At the DFT-r2SCAN level, SbAs3Te6 (P2_1/m, #11) shows an electron effective mass of 0.22 mₑ. At the DFT-r2SCAN level, CaIrO3-type MgGeO3 shows a cell volume per atom of 9.1 Å3/atom. When MgGeO3 (C2/c) is measured, the volume is 10.88 Å³/atom (293 K, diffraction). According to HSE12, TaGe2 (Pnma, #62) (constrained to the MoGe2 lattice) has a DOS near EF (about ±0.4 eV) of 0.332 states/eV per atom. At the BEEF-vdW level, PdAgCuSe4 (Imma, #74) shows a formation energy of -0.08 eV/atom. At the DFT-PBEsol level, HfRhPdZn (I-4m2) shows a DOS near EF (about ±0.2 eV) of 0.318 states/eV per atom and a mean Fermi velocity ⟨vF⟩ of 6.424 10⁵ m/s. At the DFT-PBEsol level, SrPd2SnP (I4mm, #107) (constrained to the SrPd2GeP lattice) shows a DOS near EF (about ±0.2 eV) of 0.388 states/eV per atom. According to DFT-PBEsol, ordered Mg0.5Hg0.5GeP2 (I-4, #82) has a cell volume per atom of 22.0 Å3/atom. At the DFT (LDA) level, Ru3Cu4Co (Amm2, #38) (remark: doubtful: the cells may differ in a second way, such as a distortion that only some of them made, so their differences needn't come from the stated change) shows a DOS near EF (about ±0.2 eV) of 1.033 states/eV per atom. According to DFT-r2SCAN, Pt6Cu3AlIn2 (C2/m, #12) has a formation energy of -0.52 eV/atom. According to DFT-PBEsol, ordered Cu2Cd0.5Hg0.5SnTe4 (Amm2, #38) (under an applied pressure of 8 GPa) has a calculated band gap of 0.00 eV. According to HISS, ScMnBr5 (C2/c, #15) has a calculated band gap of 4.59 eV. According to rev-vdW-DF2, SiBr3 (R-3, #148) has a cell volume per atom of 33.3 Å3/atom. In the lab, SiBr3 (C2/m) shows a volume of 33.76 Å³/atom (173 K, diffraction). According to HSE06+D3, C4O2S4 (P2_1/c, #14) (under an applied pressure of 1 GPa) has a calculated minimum direct band gap of 3.526 eV and a hole effective mass mh* harmonically averaged over directions of 3.224 mₑ. At the vdW-DF level, CsK2Au3C6 (C2/m) (remark: doubtful: it includes the strain energy of another functional's geometry) shows a formation energy of 0.01 eV/atom. According to rev-vdW-DF2, SnGeTe3 (P-31m, #162) has a compression modulus of 30 GPa. According to DFT-r2SCAN, Li2AgTaSeS3 (Cc, #9) (remark: doubtful) has an electron effective mass of 3.19 mₑ.